Simulation summary

When intermetallic LiNi (Pm-3m) is calculated with WC, the volume is 10 Å³/atom.

When ordered CsCaCl2.5Br0.5 (Cmmm) is calculated with HSE06@PBE, the calculated band gap is 6.4 eV.

We ran WC on zirconium oxide (ZrO2) (P4_2/nmc) and found that its volume is 11 Å³/atom. Experimentally, it has a volume of 11.13 Å³/atom (diffraction).

When InSbSTe2 (R3m) is calculated with optB88-vdW, the elastic constant C11 is 38.68 GPa, the elastic constant C12 is 54.99 GPa, the elastic constant C13 is 17.19 GPa, the elastic constant C33 is 33.22 GPa and the elastic constant C44 is -0.04 GPa.

We ran GGA-PBE on Sn2Ge7Pb3 (P3m1) and found that its formation energy is 0.2 eV/atom.

We ran GGA-PBEsol on intermetallic Ag4Cu3Al (Pmm2) ((100) biaxial strain, ε = +2%) and found that its volume is 15 Å³/atom.

We ran r2SCAN meta-GGA on lithium manganese arsenide (LiMnAs) (P4/nmm) and found that its density of states within about 0.2 eV of the Fermi level is 0.498 states/eV per atom, its spin polarisation near the Fermi level is -23.77 % and its largest spin moment on one atom is 2.403 μB. Measurements on LiMnAs (tetragonal, antiferromagnetic, P4/nmm) find an ordered moment of 3.72 μB (for Mn, 1.6 K, neutron powder diffraction).

We ran MACE-MPA-0 (machine-learned potential) on gold aluminum chromium sulfide (AuAlCr4S8) (F-43m) and found that its shear modulus (Hill average) is 32.61 GPa, its Young's modulus (Hill average) is 87.17 GPa, its elastic constant C11 is 120.8 GPa, its elastic constant C12 is 73.05 GPa, its elastic constant C44 is 40.19 GPa and its Poisson's ratio (Hill average) is 0.337.

When zinc blende AlSb ((001) plane strained biaxially by -4.5%, remaining dimensions unchanged) is calculated with DFT-LDA, the hole mass (harmonic mean over directions) is 0.203 m_e, the energy relative to the unstrained cell is 51.34 meV/atom and the mean in-plane stress, positive in tension is -6.929 GPa. As measured, unstrained AlSb (F-43m) has a hole mass of 0.4 m_e (mean value).

We ran EAM (force field) on intermetallic CoAl5 (R-3c) (remark: without LO-TO splitting) and found that its highest zone-center phonon is 388 cm-1.

We ran GLLB-SC on ordered Mg0.25Zn0.75S (P3m1) and found that its calculated smallest direct gap is 3.752 eV. Experiment gives Mg0.25Zn0.75S (alloy, P63mc) a band gap of 3.95 eV (film, 300 K, optical transmission).

When a freestanding sheet of BiSbSTe2 (under an in-plane biaxial strain of +4.5%) is calculated with HSE06@PBE (remark: doubtful), the ionization potential is 5.7 eV.

We ran r2SCAN+SOC on ordered Sc0.5Al0.5N (C2/m) (remark: doubtful: it includes the strain energy of another functional's geometry) and found that its formation energy is -1.7 eV/atom.

When ScCuSbCl (R3m) is calculated with PBE+D3(BJ), the mean Fermi velocity is 5.077 10⁵ m/s.

When aluminum tin oxide (Al2Sn2O7) (C2/m) is calculated with GGA-PBEsol (remark: doubtful: it relaxed to a cell whose proportions differ from the given one's by over 8%), the electron effective mass is 0.28 m_e.

When MgAg2C2O6 (R-3) is calculated with LAK, the volume is 11 Å³/atom.